When monoclinic CaCrMoO₆ (Cm) is calculated with DFT (PBEsol), the atomic volume is 15 Å³/atom. When monoclinic Lu₂Hf₄C₃N₃ (P2/m) is calculated with hybrid DFT (HSE06), the near-Fermi-level density of states (DOS, window half-width ≈ 0.4 eV) is 0.118 states/eV per atom. When neutral Snᵢ in trigonal Hf₃Zr₃MnSn₂ (P31m) (relative to the pure elements, supercell of 27 atoms) is calculated with DFT (PBEsol), the ΔEf is 3.0 eV. We ran DFT (r2SCAN) on the (010) orthorhombic ordered GaP₀.₆Sb₀.₄ surface (Imm2) (slab thickness = 10.1 Å) and found that its E_vac − E_CBM is 4.1 eV. We ran HISS on the (11-20) surface of HfPdNiAl (P-6m2) (4.1 Å film) and found that its near-Fermi-level density of states (DOS, window half-width ≈ 0.2 eV) is 0.563 states/eV per atom. When kesterite-type Cu₂ZnSnSe₄ is calculated with PBE0 (remark: doubtful), the computed max. energy gap near EF is 1.405 eV. As measured, it has a band gap of 1.0 eV. We ran DFT (PBEsol) on W_Nb (site 1 of 2) in hexagonal Nb₄ZnAlC₂ (P6̄m2) (1 of 16 replaced) and found that its substitution energy E_sub is 0.9 eV. When the (100) surface of Pt5Al (C2/m) (22.9 Å film) is calculated with DFT (PBEsol), the surface energy γ is 1.9 J/m². We ran MACE-MPA-0+D3(BJ) (machine-learned potential) on CdZn4S3Te2 (Imm2) and found that its Voigt–Reuss–Hill shear modulus is 17.91 GPa, its Hill-averaged Young's modulus is 48.88 GPa, its Poisson's ratio (Voigt–Reuss–Hill average) is 0.364, its polycrystalline longitudinal sound velocity is 4.077 km/s, its shear sound speed (polycrystalline) is 1.883 km/s and its θD from the mean sound velocity is 219.4 K. When Pb2Sn2SeTe2S (Pm) is calculated with hybrid DFT (HSE06) (remark: doubtful: it includes the strain energy of another functional's geometry), the Pb₂Sn₂SeTe₃–Pb₂Sn₂SeS₃ mixing energy (R3m endmembers as reference) is 12.24 meV/atom. We ran vdW-DF on the (0001) surface of Ti2Pd2Sn (R-3m) (9.5 Å film) (remark: doubtful: it includes the strain energy of another functional's geometry) and found that its surface energy γ is 1.6 J/m². When Ge_Al (site 5 of 5) in tetragonal Ag₃Al₅ (P4mm) (1 of 20 replaced) is calculated with r2SCAN+rVV10, the near-Fermi-level density of states (DOS, window half-width ≈ 0.4 eV) is 0.316 states/eV per atom. When Pb_Mg in rhombohedral BaCa₂Mg₂Sn₂ (R3̄m) (1 of 8 replaced) is calculated with r2SCAN+rVV10+SOC (remark: doubtful: it includes the strain energy of another functional's geometry), the substitution energy E_sub is 0.3 eV. We ran RS-DDH on Ruddlesden-Popper Ba₂SnO₄ and found that its computed max. energy gap near EF is 5.099 eV and its computed HOMO-LUMO gap is 5.099 eV. When monoclinic Sr₄Mg₄GaSiSn₂ (Pm) is calculated with DFT (r2SCAN), the theoretical density is 3.796 g cm⁻³, the average distance from each atom to its closest neighbor is 3.032 Å, the lattice parameter along the a axis is 9.182 Å, the lattice constant b is 4.656 Å, the unit-cell edge length c is 9.183 Å and the lattice parameter β (conventional cell) is 119.3 °. When the (112̄0) rhombohedral Co₂AgCu surface (R3m) (slab thickness = 3.9 Å) is calculated with HSE12s (remark: doubtful: the run may have ended in a false, metastable or unconverged electronic or spin state), the near-Fermi-level density of states (DOS, window half-width ≈ 0.2 eV) is 0.316 states/eV per atom, the spin polarization near EF is -15.83 % and the max. atomic spin moment ms is 2.483 Bohr magnetons.